Zr$_2$Sn$_3$S$_{10}$ in P$\bar{3}$m1
functional: r²SCAN+rVV10
remark: doubtful: it includes the strain energy of another functional's geometry
formation enthalpy: -1.09 eV per atom

TaRuN$_2$ in P321
functional: GGA-PBEsol
formation enthalpy: -0.38 eV per atom

InGaS$_2$ in P2$_1$/m
functional: HSE06
formation enthalpy: -0.57 eV per atom

CaPdGaGe in R3m
functional: LDA
formation enthalpy: -0.64 eV per atom

LiIrO$_2$ in P$\bar{3}$m1
functional: GGA-PBEsol
formation enthalpy: -1.02 eV per atom

Mg5ZnO6 in P4/mmm
functional: GGA-PBEsol
formation enthalpy: -2.59 eV per atom

Au$_2$AgInSb in P3m1
functional: rVV10
formation enthalpy: -0.03 eV per atom

BaCuSbSe$_3$ in P2$_1$/m
functional: PET-MAD-S 1.6 (machine-learned potential)
formation enthalpy: -0.95 eV per atom

MgZn$_5$CdO$_7$ in Cm
functional: r²SCAN
formation enthalpy: -1.72 eV per atom

Ca$_3$MgPAsI$_2$ in Pm
functional: r²SCAN
formation enthalpy: -1.54 eV per atom

MoTe$_2$ in P$\bar{6}$m2
functional: vdW-DF-cx
remark: doubtful: it includes the strain energy of another functional's geometry
formation enthalpy: -0.25 eV per atom
lab value: MoTe2 (P21/m): formation enthalpy = -84 kJ/mol (powder, 298.15 K, quoted from O'Hare and Hope)

Ga$_8$NP$_7$ in P$\bar{4}$m2
functional: r²SCAN+D4
formation enthalpy: -0.47 eV per atom